Within HSE, CdSb2O6 (space group P-31m, trigonal) is found to have a calculated band gap of 3.5 eV. Experiment gives it a band gap of 3.48 eV (powder, diffuse reflectance).
HfMoSb4 (space group Cm, monoclinic) was studied in HSE, where its density equals 9.30 g/cm³ and its energy above competing phases equals -4 meV/atom.
magnesium metaborate (space group Pbcn, orthorhombic) was studied in r²SCAN, where its shear modulus equals 25 GPa and its Young's modulus equals 67 GPa.
Ca4SbAsO (space group I4mm, tetragonal) was studied in HSE, where its calculated least direct gap equals 2.02 eV.
Within r²SCAN, Fe3Pt (space group P-6m2) is found to have a density of 11.35 g/cm³, an energy above competing phases of 231 meV/atom, a cohesive energy of 4.90 eV/atom and a states at Fermi level of 0.82 per eV per atom.
SrGeTeO6 (space group P312, trigonal) was studied in r²SCAN, where its formation energy equals -2.0 eV per atom.
tolovkite (IrSbS) was studied in r²SCAN, where its volume equals 19 Å³ per atom. As measured, IrSbS (Pca21) has a volume of 18.23 Å³/atom (diffraction).
half-Heusler TiPtGe (space group F-43m) was studied in HSE, where its calculated least direct gap equals 2.57 eV.
Ba2GeS4 (space group Pnma, orthorhombic) was studied in r2SCAN+rVV10, where its calculated band gap equals 2.7 eV.
The (001) surface plane of Nd3Pt8Ga3 (space group C2/m, monoclinic) was studied in r²SCAN, where its surface energy equals 1.2 J/m².
Within r²SCAN, Hf2NbFe8Al (space group R3m, rhombohedral) is found to have a formation energy of -0.2 eV per atom.
Rb2LiNbS4 (space group P-1, triclinic) was studied in r2SCAN+rVV10, where its volume equals 28 Å³ per atom. In the lab, it shows a volume of 27.91 Å³/atom (diffraction).
MnSc2Se2S2 (space group Imma, orthorhombic) was studied in r²SCAN, where its density equals 3.81 g/cm³, its energy above competing phases equals 6 meV/atom and its cohesive energy equals 4.96 eV/atom.
cubic lanthana was studied in r2SCAN+U, where its shear modulus equals 42.5 GPa and its Young's modulus equals 114 GPa.
half-Heusler VRuSb was studied in the RPA on a second structure type (on r2SCAN's orbitals), where its relative energy of the ZrBeSi-type form by the RPA equals 495 meV per atom and its absolute RPA energy difference from the ZrBeSi-type form equals 495 meV per atom.
Within Boltzmann equation in r2SCAN, Ta2AuAl3 (space group P63/mmc, hexagonal) (temperature: 300) (remark: without scattering by electrons; metallic, and in good metals electrons carry most of the heat; the lattice part leaves out scattering by electrons, so may be too high) is found to have a mean lattice thermal conductivity at 300 K by the Boltzmann equation in r2SCAN of 11.43 W/(m K), a lattice thermal conductivity in its worst direction at 300 K by the Boltzmann equation in r2SCAN of 10.29 W/(m K) and a ratio of the best direction's lattice thermal conductivity to the worst's at 300 K by the Boltzmann equation in r2SCAN of 1.33.